| Formula | Space group | Case | Method | Result | observed |
|---|---|---|---|---|---|
| In2GaAl3N6 | P3m1, trigonal | Si substituting for N (Si(N)) (site 6 of 6), 1 in 18 | DFT-r2SCAN | cell length a 3.299 angstrom; c-axis lattice parameter 16.26 angstrom; ⟨d_NN⟩ (dopant site, 4-fold coordination) 2.400 angstrom; relative change in volume per atom 4.466 % | - |
| Pt2Ni2GeSi3 | P4mm, tetragonal | Sb substituting for Si (Sb(Si)) (next to 4 Ge, 5 Ni and 1 Pt), under -2% of biaxial strain in the (001) plane, 1 in 12 | DFT-PBE | cell length a 3.291 angstrom; c-axis lattice parameter 10.19 angstrom; ⟨d_NN⟩ (dopant site, 10-fold coordination) 2.749 angstrom; relative change in volume per atom 1.815 % | - |
| zinc monoselenide | I-4m2, tetragonal | In substituting for Zn (In(Zn)), under -1% of biaxial strain in the (001) plane, 12.5% In | DFT-PBE | cell length a 4.012 angstrom; c-axis lattice parameter 6.033 angstrom; ⟨d_NN⟩ (dopant site, 4-fold coordination) 2.670 angstrom; relative change in volume per atom 4.125 % | - |
| ZrTi3O8 | C222 | Ta substituting for Ti (site 1 of 2), 1 in 9 | DFT-PBEsol | cell length a 5.449 angstrom; lattice parameter b 9.851 angstrom; c-axis lattice parameter 5.455 angstrom; ⟨d_NN⟩ (dopant site, 6-fold coordination) 1.978 angstrom; relative change in volume per atom 1.203 % | - |
| InGa4AlN6 | P3m1 | - | DFT-PBEsol | cell length a 3.223 angstrom; c-axis lattice parameter 15.84 angstrom | - |
| elemental antimony | C2/m, monoclinic | substitutional Sn atom (Sn(Sb)), under -1% of biaxial strain in the (10-10) plane, 6.25% Sn | DFT-PBE | cell length a 7.590 angstrom; lattice parameter b 4.335 angstrom; c-axis lattice parameter 4.557 angstrom; ⟨d_NN⟩ (dopant site, 3-fold coordination) 2.969 angstrom; relative change in volume per atom -0.718 % | - |
| L12 NiPt3 | Pm-3m | Ru substituting for Ni, 1 in 8 | DFT-r2SCAN | cell length a 3.860 angstrom; ⟨d_NN⟩ (dopant site, 12-fold coordination) 2.737 angstrom; relative change in volume per atom 0.662 % | - |
| In5GaSe4S2 | Cm, monoclinic | - | r2SCAN+D3(BJ) | cell length a 16.79 angstrom; lattice parameter b 3.915 angstrom; c-axis lattice parameter 12.29 angstrom; crystal density 5.116 g/cm³; mean nearest-neighbour distance 2.550 angstrom; cell angle beta (conventional cell) 124.7 ° | - |
| In3AlN4 | R3m, rhombohedral | - | DFT-PBEsol | cell length a 3.409 angstrom; c-axis lattice parameter 33.71 angstrom | - |
| Si2SnGe | P-4m2 | - | DFT-PBE | cell length a 4.122 angstrom; c-axis lattice parameter 5.856 angstrom | - |
| ZrSiC2 | P63mc | - | DFT-PBE | cell length a 3.381 angstrom; c-axis lattice parameter 10.90 angstrom; crystal density 4.414 g/cm³; mean nearest-neighbour distance 1.964 angstrom; shortest interatomic distance d_min 1.868 angstrom | - |
| Au3In | Fmmm, orthorhombic | - | DFT-PBEsol | cell length a 5.798 angstrom; lattice parameter b 5.824 angstrom; c-axis lattice parameter 8.481 angstrom; crystal density 16.37 g/cm³; mean nearest-neighbour distance 2.899 angstrom; mean nearest-neighbour (NN) distance of gold for a coordination number of 12 2.937 angstrom | - |
| MoSTe | - | 2D form | DFT-PBEsol | cell length a 3.314 angstrom; mean nearest-neighbour distance 2.506 angstrom; thickness between the outermost atoms 3.366 angstrom; mean nearest-neighbour (NN) distance of sulfur for a coordination number of 3 2.412 angstrom | - |
| AgCdVO4 | Pnma, orthorhombic | Cu substituting for Ag (Cu(Ag)), 1 in 4 | DFT-PBE | cell length a 10.06 angstrom; lattice parameter b 7.024 angstrom; c-axis lattice parameter 5.453 angstrom; ⟨d_NN⟩ (dopant site, 4-fold coordination) 2.187 angstrom; relative change in volume per atom -1.475 % | - |
| monoclinic zirconium(IV) oxide | P21/c, monoclinic | - | DFT-PBEsol | cell length a 5.128 angstrom; lattice parameter b 5.212 angstrom; c-axis lattice parameter 5.295 angstrom; crystal density 5.866 g/cm³; mean nearest-neighbour distance 2.082 angstrom; cell angle beta (conventional cell) 99.61 ° | a = 5.148, b = 5.203, c = 5.316 Å (on the paper's own axes), density 5.7 g/cm³ (baddeleyite, specific gravity) |
| Sn4S7Se | R3m | - | DFT-PBEsol | cell length a 7.394 angstrom; c-axis lattice parameter 17.90 angstrom | - |
| ZrSnTe4 | P-3m1, trigonal | Al substituting for Sn (Al(Sn)), 1 in 4 | r2SCAN+D3(BJ) | cell length a 4.005 angstrom; ⟨d_NN⟩ (dopant site, 6-fold coordination) 2.801 angstrom; relative change in volume per atom -1.875 % | - |
| orthorhombic lanthanum orthotantalate | - | N substituting for O (N(O)) (site 1 of 4), 12.5% N | DFT-PBE | cell length a 4.016 angstrom; lattice parameter b 15.08 angstrom; c-axis lattice parameter 5.662 angstrom; ⟨d_NN⟩ (dopant site, 2-fold coordination) 2.037 angstrom; relative change in volume per atom 1.641 % | - |
| stishovite (silicon(IV) oxide) | P42/mnm, tetragonal | Sn substituting for Si (Sn(Si)), 1 in 16 | DFT-PBE | cell length a 4.274 angstrom; c-axis lattice parameter 2.731 angstrom; ⟨d_NN⟩ (dopant site, 6-fold coordination) 1.995 angstrom; relative change in volume per atom 3.356 % | - |
| AgCu2Sn | Pmm2, orthorhombic | - | DFT-PBEsol | cell length a 4.406 angstrom; lattice parameter b 5.562 angstrom; c-axis lattice parameter 5.025 angstrom | - |
| ScGaO3 | Cm, monoclinic | - | DFT-r2SCAN | cell length a 11.83 angstrom; lattice parameter b 3.093 angstrom; c-axis lattice parameter 6.410 angstrom | - |
| LiPdGa2 | Fm-3m, cubic | Ge substituting for Ga (Ge(Ga)), 1 in 16 | DFT-PBE | cell length a 6.195 angstrom; ⟨d_NN⟩ (dopant site, 8-fold coordination) 2.685 angstrom; relative change in volume per atom 0.285 % | - |
| InGa3Te4 | P3m1 | Pb substituting for In, 1 in 4 | PBE+D3(BJ) | cell length a 4.131 angstrom; c-axis lattice parameter 16.93 angstrom; ⟨d_NN⟩ (dopant site, 4-fold coordination) 2.913 angstrom; relative change in volume per atom 0.527 % | - |
| W2Se3Te | C2/m, monoclinic | - | r2SCAN+D3(BJ) | cell length a 27.48 angstrom; lattice parameter b 3.357 angstrom; c-axis lattice parameter 5.805 angstrom; crystal density 9.262 g/cm³; mean nearest-neighbour distance 2.562 angstrom; cell angle beta (conventional cell) 101.4 ° | - |